First-principles data

When unstrained HfO2 (monoclinic, P21/c) is measured, the smallest direct gap is 5.61 eV (powder, 300 K, diffuse reflectance). HSE06@PBE predicts that baddeleyite-type HfO2 (biaxially strained by -0.75% in the (001) plane) has a calculated minimum direct band gap of 5.971 eV.
vdW-DF3-opt1 predicts that Sc3Ni2Cu intermetallic (space group P-3m1, no. 164) (biaxially strained by -0.8% in the (0001) plane) has a density of states within about 0.4 eV of the Fermi energy of 0.725 states/eV per atom.
GGA-PBEsol gives IrPt intermetallic (space group I41/amd, no. 141) a density of states within about 0.2 eV of the Fermi energy of 1.145 states/eV per atom, an average Fermi velocity of 4.481 10⁵ m/s, a VRH shear modulus G of 154.8 GPa, an isotropic Young's modulus in the Voigt–Reuss–Hill (VRH) scheme of 402.8 GPa, an elastic modulus C11 of 501.8 GPa and an elastic modulus C12 of 258.9 GPa.
r²SCAN gives PbZn2Se2Te (space group Immm, no. 71) a formation energy of -0.42 eV per atom.
GGA-PBEsol predicts that Cu3I2ClBr6 (space group C2/m, no. 12) has a min. optical phonon freq. at Γ (imag. as negative) of -39.82 cm-1.
EAM (force field) gives TiAgAl3 (space group P3m1) (at 15 GPa) a V/N of 16.4 A^3/atom.
r²SCAN predicts that BaMg6Ag4 (space group P-6m2) (+4.5% shear strain between [11-20] and [0001]) has a density of states within about 0.4 eV of the Fermi energy of 0.510 states/eV per atom, an E_strain of 2.055 meV/atom and a shearing stress of 0.723 GPa.
MACE-MPA-0 (machine-learned potential) predicts that Sn2Ge3SSe4 (space group R3m, no. 160) has a VRH shear modulus G of 13.02 GPa, an isotropic Young's modulus in the Voigt–Reuss–Hill (VRH) scheme of 33.71 GPa, an elastic modulus C11 of 69.47 GPa, an elastic modulus C12 of 22.95 GPa, an elastic modulus C13 of 22.39 GPa and an elastic modulus C33 of 21.91 GPa.
GGA-PBEsol gives Sc5In3 (space group Cmmm) a Debye temperature from elastic wave velocities of 263.5 K.
GGA-PBEsol gives Pb3CdSeTe3 (space group Cm) (+3% biaxial strain in the (001) plane, other dimensions held) an average electron effective mass of 0.17 mₑ.
GGA-PBEsol predicts that francium copper sulfide (FrCu3S2) (space group P-3m1, no. 164) has an elastic modulus C13 of 14.68 GPa, an elastic modulus C33 of 21.67 GPa, an elastic modulus C44 of 15.07 GPa, a ν (Hill average) of 0.291, a polycrystalline longitudinal elastic wave velocity vl of 2.563 km s⁻¹ and a polycrystalline shear wave velocity of 1.392 km s⁻¹.
HSE12 predicts that titanium aluminum carbide (Ti5Al2C3) (space group R-3m, no. 166) has a calculated electronic band gap of 0.00 eV.
GGA-PBEsol gives CdZrSi2O7 (space group C2) (-1.5% uniaxial strain along [100]) a reciprocal of the direction-averaged inverse hole effective mass of 2.470 mₑ, an E_strain of 1.610 meV/atom and a uniaxial stress σ (positive in tension) of -2.643 GPa.
GGA-PBEsol gives palladium aluminum fluoride (PdAl2F5) (space group P4/mmm, no. 123) a formation energy of -1.12 eV per atom.
r²SCAN gives LiLaTi2O6 (space group R3) a formation energy of -3.36 eV per atom.
PET-OMAD-S+D3(BJ) (machine-learned potential) predicts that beryllium cadmium sulfide (BeCd6S7) (space group R3, no. 146) has an elastic modulus C44 of 17.42 GPa, a ν (Hill average) of 0.366, a polycrystalline longitudinal elastic wave velocity vl of 4.426 km s⁻¹, a polycrystalline shear wave velocity of 2.036 km s⁻¹ and a Debye temperature from elastic wave velocities of 243.3 K.
HSE06+D3 gives C8O4Te2 (space group Pnnm, no. 58) (biaxially strained by +2% in the (001) plane) (remark: without LO-TO splitting) a highest phonon wavenumber at q = 0 (without LO–TO splitting) of 1900 cm-1.
HSE06+D3(BJ) gives h-W2N3 (ε_[0001] = +3.6%, uniaxial) a V/N of 11.0 A^3/atom.
r2SCAN+rVV10 predicts that Tl2MnSiS4 (space group I-42m) has an average electron effective mass of 0.31 mₑ.
GGA-PBEsol predicts that magnesium zinc oxide (MgZnO2) (space group I-42d, no. 122) (biaxially strained by +0.75% in the (001) plane) has a reciprocal of the direction-averaged inverse hole effective mass of 0.926 mₑ, an E_strain of 0.370 meV/atom and an average in-plane stress (tensile positive) of 0.704 GPa.
GGA-PBEsol predicts that Fe2Pt3Pd2 intermetallic (space group C2/m, no. 12) (parallel magnetic moments) has a magnetic moment per atom of 1.03 Bohr magnetons per atom.
GGA-PBEsol predicts that silver iron gallium telluride (AgFe2GaTe4) (space group P1, no. 1) (remark: not the ground state) has a magnetic moment per atom of 0.82 Bohr magnetons per atom.
HSE06+D3 predicts that C2F3N (space group Cmc21) (at 3 GPa) has a ρ_calc of 2.170 g/cm³, a ⟨dNN⟩ of 1.269 Å and a mean first-shell distance ⟨R⟩ for the F site of 1.330 Å.
vdW-DF-cx predicts that MgCd2SnO4 (space group Imm2) has a calculated electronic band gap of 0.38 eV.
LDA (VWN) gives Fe2AgIn3 (space group P4/mmm) a magnetic moment per atom of 0.64 Bohr magnetons per atom.
GGA-PBEsol predicts that KAlSeS (space group P1, no. 1) has an average electron effective mass of 0.29 mₑ.
HSE06+BSE gives LiBaCa3B3N6 (space group R-3m, no. 166) (at the lattice parameters of LiBaSr3B3N6) an EB of the lowest-lying direct exciton of 0.548 eV and a real part of the complex refractive index at 589 nm with excitonic effects of 2.155.
rev-vdW-DF2 gives niobium selenide (NbSe2) (space group R3m, no. 160) a density of states within about 0.2 eV of the Fermi energy of 0.715 states/eV per atom.
HISS predicts that Ta3NbRu2 intermetallic (space group P1, no. 1) (remark: doubtful: it includes the strain energy of another functional's geometry) has a ΔE vs. Amm2 order of 8.141 meV/atom.
SevenNet-l3i5 (machine-learned potential) gives Hf3Mn3Ru4Ir2 (space group P4/mmm) a formation energy of -0.44 eV per atom.
HISS gives magnesium cadmium scandium nitride (MgCdScN) (space group R3m, no. 160) a density of states within about 0.4 eV of the Fermi energy of 0.348 states/eV per atom.
MACE-MPA-0 (machine-learned potential) gives ZrSiC2 (space group P3m1) (+0.75% biaxial strain in the (0001) plane) an E_strain of 0.947 meV/atom and an average in-plane stress (tensile positive) of 1.507 GPa.